Calculated properties

1. Hf2ZrS6 (space group P-31m), sheet, 1 layer: LDA CBM depth below vacuum 5.50 eV
2. GaAl<sub>5</sub>Sb<sub>5</sub>As (space group Pmm2): r2SCAN cell volume per atom 28.2 Å3/atom
3. Ag<sub>3</sub>Pd (space group Pm-3m), (111) face, thickness t = 11.8 Å: AM05 work function 4.62 eV
4. CuAu-I AlGaAs<sub>2</sub>: HSE06 (remark: doubtful: it includes the strain energy of another functional's geometry) energy relative to the composition-weighted average of GaAs and AlAs in their F-43m forms 2.649 meV atom⁻¹
5. TiSe, (001)-oriented film, t ≈ 9 Å, outermost Se atoms replaced with S: PBE net spin moment 0.30 μB per atom
6. V2CO (space group R-3m): LDA minimum optical phonon frequency ω<sub>min</sub> at the Γ point (imaginary modes negative) 245.6 1/cm
7. tetradymite-type Sb<sub>2</sub>SeTe<sub>2</sub>: PBE+D3(BJ) cell volume per atom 29.7 Å3/atom [measured: volume = 30.32 Å³/atom (302 K, diffraction)]
8. Bi<sub>2</sub>InSbTe<sub>6</sub> (space group Cm): PET-OMat-S+D3(BJ) (machine-learned potential) K<sub>0</sub> 36 GPa
9. NaLaHfZrO<sub>6</sub> (space group Cm): mBJ (remark: doubtful) hole effective mass m<sub>h</sub>* harmonically averaged over directions 2.232 m_e
10. As<sub>2</sub>Se<sub>3</sub> (space group P2<sub>1</sub>/c), ultrathin sheet, thickness 1 layer: PBE+D3(BJ) cleaving energy 0.43 J/m²
11. SnGeSb<sub>2</sub>Te<sub>5</sub> (space group Cm): r2SCAN lattice constant a 13.74 Å, b-axis lattice constant 6.181 Å, length of lattice vector c 9.701 Å, crystallographic density D<sub>x</sub> 6.004 g/cm³, mean nearest-neighbour distance 2.874 Å, lattice parameter β (conventional cell) 133.9 degrees [measured: SnGeSb2Te5 (trigonal, P-3m1): density = 6.46 g/cm³ (X-ray density)]
12. rock salt BaS: PBE cell volume per atom 33.5 Å3/atom [measured: volume = 32.58 Å³/atom (diffraction)]
13. 4H-SnS<sub>2</sub>, ultrathin sheet, 5L: HSE06@PBE (remark: doubtful) IP 7.13 eV [measured: SnS2 (P-3m1): ionisation energy = 6.54 eV]
14. Cu2InAlO4 (space group C2/m): WC (remark: doubtful: it includes the strain energy of another functional's geometry) heat of formation -1.56 eV atom⁻¹
15. WMo2C3 (space group P-6m2), Nb substituting for Mo, 12.5% Nb: r2SCAN electronic density of states near the Fermi level (within about 0.4 eV) 0.235 states/eV per atom
16. WSSe (space group P-3m1), sheet, 1 layer: LDA (remark: doubtful) CBM depth below vacuum 4.19 eV
17. tetragonal HfO<sub>2</sub>: PBEsol lattice constant a 3.565 Å, length of lattice vector c 5.144 Å, crystallographic density D<sub>x</sub> 10.69 g/cm³, mean nearest-neighbour distance 2.067 Å, shortest interatomic distance 2.067 Å [measured: HfO2 (phase not stated): density = 10.108 g/cm³ (X-ray diffraction)]
18. WMoSe<sub>2</sub>Te<sub>2</sub> (space group P3m1): rev-vdW-DF2 lattice constant a 3.418 Å, length of lattice vector c 13.52 Å
19. Si<sub>3</sub>H (space group P-3m1): LDA hole effective mass m<sub>h</sub>* harmonically averaged over directions 0.302 m_e
20. SnPtS<sub>4</sub> (space group C2/m): rev-vdW-DF2 heat of formation -0.51 eV atom⁻¹
21. chalcopyrite CdSnAs<sub>2</sub>, (110) face, thickness t = 6.5 Å: PBEsol+D3(BJ) (remark: doubtful: it includes the strain energy of another functional's geometry) surface energy per unit area 0.80 J/m²
22. nickeline (NiAs), neutral Ni<sub>As</sub> center, 32-atom simulation cell: PBE average outward displacement of the defect's nearest neighbors 0.036 Å, maximum change in position of a host atom 0.092 Å
23. Fe3Co2Ni (space group P4/mmm), (110) surface, 6.1 Å film: PBEsol net spin moment 2.15 μB per atom
24. Pd2GeSi (space group P21/m): MACE-MPA-0 (machine-learned potential) heat of formation -0.50 eV atom⁻¹